DFT results

With WC, we obtain for ErGa3 (Pm-3m) (at 15 GPa) a magnetic moment of 0.61 μB/atom.
Calculations on Na2Sb2TeSe3 (Pm) with PBEsol (remark: doubtful) yield a static dielectric constant of 59.1.
With HSE06@PBE, we obtain for GeO$_{8}$Sn$_{3}$ (C2/m) a calculated smallest direct gap of 2.741 eV.
Calculations on B$_{2}$NP (P-4m2) with PBEsol yield a lattice constant a of 2.886 Å, a lattice constant c of 4.134 Å, a density of 3.212 g/cm³, a mean distance to the nearest neighbour of 1.728 Å, a shortest distance from N to its first shell of neighbours of 1.675 Å and a longest distance from N to its first shell of neighbours of 1.675 Å.
With PBE+D3(BJ), we obtain for MoSe$_{8}$W$_{3}$ (P-6m2) a calculated band gap of 0.81 eV.
With vdW-DF-cx, we obtain for AlGaInSb$_{3}$ (Imm2) ((100) plane strained biaxially by +2%) (remark: without LO-TO splitting) a highest zone-center phonon of 308 cm-1.
Calculations on GaVO4 (I-4m2) with PBE (remark: without LO-TO splitting) yield a highest zone-center phonon of 678 cm-1.
Calculations on C$_{2}$SiSn (Pmm2) with LDA yield a formation energy of 0.74 eV/atom.
Calculations on Ge$_{2}$IrPt$_{3}$Si$_{2}$ (Pm) with MACE-MPA-0 (machine-learned potential) yield a volume of 15.8 Å³/atom.
With PBEsol, we obtain for GeO$_{8}$Si$_{2}$Sn (Imm2) ((010) plane strained biaxially by +1%) a volume of 9.5 Å³/atom.
Calculations on C$_{2}$SiZr (P6$_{3}$mc) with PET-MAD-S 1.6 (machine-learned potential) (remark: without LO-TO splitting) yield a highest zone-center phonon of 865 cm-1.
With PBEsol, we obtain for Ge$_{4}$HfO$_{16}$Si$_{2}$Sn (C2/m) (+4.5% shear deformation between [001] and [010]) an electron effective mass of 0.31 m_e.
With HSE06@PBE, we obtain for HgMg$_{3}$S$_{2}$Se$_{2}$ (Cm) a calculated smallest direct gap of 2.239 eV.
Calculations on Ag$_{4}$SSe (Amm2) with PBE yield a calculated smallest direct gap of 0.725 eV.
With rVV10, we obtain for B$_{3}$GaN$_{2}$P$_{2}$ (Pmm2) a formation energy of -0.10 eV/atom.
With PBE, we obtain for wurtzite cuprous iodide a volume of 28.4 Å³/atom. Measurements on it find a volume of 28.51 Å³/atom (diffraction).
With PET-OMAD-S (machine-learned potential), we obtain for lithium zinc antimonide (P4/nmm) (remark: without LO-TO splitting) a highest zone-center phonon of 262 cm-1.
Calculations on S$_{3}$Se$_{2}$TeZn$_{6}$ (P3m1) with Stillinger-Weber (force field) yield a volume of 22.5 Å³/atom.
Calculations on rutile (titania) with PBE (remark: doubtful) yield an electron effective mass of 0.86 m_e. Experiment gives TiO2 (anatase, I41/amd) an electron mass of 1 m_e (single crystal).
Calculations on cubic tripotassium antimonide (at p = 3 GPa) with LDA yield a volume of 30.1 Å³/atom. Experiment gives K3Sb (Fm-3m) at ambient pressure a volume of 38.29 Å³/atom (diffraction).
With TPSS, we obtain for Li$_{2}$NbS$_{6}$Ta (R3) (remark: doubtful: it includes the strain energy of another functional's geometry) a formation energy of -0.97 eV/atom.
Calculations on GaInTe$_{4}$Zn (C2) ((001) plane strained biaxially by -1.5%) with LAK yield a calculated smallest direct gap of 1.530 eV.
Calculations on Co (Fm-3m) with r2SCAN yield a density of states within about 0.2 eV of the Fermi level of 0.643 states/eV per atom, a mean Fermi velocity of 5.485 10⁵ m/s, a spin polarisation near the Fermi level of -59.81 %, a shear modulus (Hill average) of 106.2 GPa, a Young's modulus (Hill average) of 272.1 GPa and an elastic constant C11 of 280.9 GPa. Measurements on it find a Young's modulus of 199.7 GPa (β (fcc), 298 K) and a C11 of 225 GPa (298 K). Measurements on Co (P63/mmc) find a shear modulus of 74.82 GPa (polycrystal, 298 K).
Calculations on In7AlAs6Sb2 (Pm) with BLYP yield a formation energy of -0.31 eV/atom.